Computed values

α-ZnP2 [P43212], +3% shear strain between [001] and [100] by r2SCAN → strain energy Es 2.716 meV/atom, shear component of the stress tensor 1.469 GPa
AlN [F-43m], -1% uniaxial strain along [110] by PBEsol → volume 10.4 Å³/atom [experimental value: unstrained AlN (P63mc): volume 10.43 Å³/atom (diffraction)]
MnSnS4 [P2/m] by HSE06 → maximum local spin moment 3.526 μ_B
NaInSnF6 [P312] by r2SCAN → minimum optical phonon frequency ω_min at the Γ point (imaginary modes negative) 47.98 1/cm, mean high-frequency relative permittivity 2.401, isotropically averaged refractive index n(λ → ∞) 1.549, signed birefringence (nε − nω) 0.024
Ca2HgO3 [R-3m] by HSE06 → average distance from each atom to its closest neighbor 2.177 Å, cell parameter a 3.513 Å, unit-cell edge length c 27.15 Å, ⟨d⟩ from the Ca site to its 6 NNs 2.397 Å
Mg2Zn2S3Te [P3m1] by r2SCAN → minimum optical phonon frequency ω_min at the Γ point (imaginary modes negative) 40.15 1/cm, κl,avg (300 K) 6.233 W m-1 K-1, lattice thermal conductivity perpendicular to the c axis at 300 K 7.313 W m-1 K-1, κL,c(300 K) 4.073 W m-1 K-1, orientation-averaged phonon thermal conductivity at 300 K for isotopically pure material 6.439 W m-1 K-1
TiAl3 [Pmmm], on the lattice of NiAl3 by optB88-vdW → density of states within about 0.2 eV of the Fermi energy 0.521 states/eV per atom, mean carrier speed at the Fermi energy 3.384 10⁵ m/s
Ag4Cu [Immm] by PBEsol → E_form 0.06 eV atom⁻¹
YAP (YAlO3), uniaxial strain ∥ [100]: +1.2% by r2SCAN+D3(BJ) → low-frequency dielectric constant 16.3 [experimental value: unstrained YAlO3 (Pnma): static permittivity 15.7 (at microwave frequency)]
ordered ZrSi0.5Ge0.5 [Pmn2_1] by TM (remark: doubtful: it includes the strain energy of another functional's geometry) → enthalpy of mixing ΔH_mix from the Pnma end members ZrSi and ZrGe 9.466 meV/atom
Ba2SrIn3Sn3H3 [R3] by LDA → volume 24.0 Å³/atom
RbCa2Cl5 [Immm], applied [010]–[100] shear of +3.6% by HSE06 (remark: without LO-TO splitting) → highest optical phonon frequency at Γ 245 1/cm
Hg4ZnS5 [I-4m2] by Stillinger-Weber (force field) (remark: without LO-TO splitting) → highest optical phonon frequency at Γ 430 1/cm
BaAlGaPo4 [I222] by r2SCAN+rVV10 → E_form -0.73 eV atom⁻¹
BaSrCa2O2Te2 [P3m1], +2.4% biaxial strain in the (0001) plane by r2SCAN → low-frequency dielectric constant 15.5
CrZnSn2O6 [R3] by SevenNet-l3i5 (machine-learned potential) → minimum optical phonon frequency ω_min at the Γ point (imaginary modes negative) -30.59 1/cm
ZrTi3N4O2 [Amm2] by PBEsol (remark: doubtful: it relaxed to a cell whose proportions differ from the given one's by over 8%) → CBM effective mass 0.28 m₀
ordered Sn0.5Ge0.5O [P4/nmm], uniaxial strain ∥ [100]: -1% by r2SCAN+rVV10 (remark: without LO-TO splitting) → highest optical phonon frequency at Γ 557 1/cm
Ag3VSe4 [P-43m] by r2SCAN → volume 29.2 Å³/atom
PdNiF6 [R-3], applied [0001]–[11-20] shear of +0.75% by HSE06 → magnetic moment 0.25 μB/atom [experimental value: unstrained PdNiF6 (LiSbF6 type, R-3): saturation moment per atom 0.177 μB (4.2 K, magnetization vs 1/H)]
SrNa6F8 [R-3] by r2SCAN (remark: without LO-TO splitting) → highest optical phonon frequency at Γ 358 1/cm
PbZnSe2 [Cm] by r2SCAN (remark: without LO-TO splitting) → highest optical phonon frequency at Γ 221 1/cm
PbGa2S2Se2 [Cccm] by optB88-vdW → calculated direct band gap 2.075 eV
TaV2N [C2/m] by MACE-MPA-0 (machine-learned potential) → E_form -0.66 eV atom⁻¹
Ba2GeTe4 [P2_1/m] by SCAN+rVV10 → E_form -1.17 eV atom⁻¹
ordered CaS0.25Se0.75 [Cmmm], (001) biaxial strain, ε = -2.4% by r2SCAN → calculated band gap 2.36 eV
PtIr2Cu3 [P-6m2], (0001) biaxial strain, ε = +2.25% by MACE-MPA-0 (machine-learned potential) (remark: without LO-TO splitting) → highest optical phonon frequency at Γ 211 1/cm
LiIn2AsS2 [I-4m2] by PET-OMat-S (machine-learned potential) → E_form -0.69 eV atom⁻¹
CsBrCl2 [R-3m] by HISS → volume 34.0 Å³/atom
ordered Mg0.75Zn0.25O [Pmmm] by HSE06+BSE → n at 589 nm including e–h interaction 1.917
CaMg6Y [P4/mmm] by HSE06 → volume 26.5 Å³/atom
SrYIr4 [F-43m], on the lattice of CaYIr4 by PBEsol (remark: doubtful) → electron-phonon resistivity at 300 K 126.2 micro-ohm cm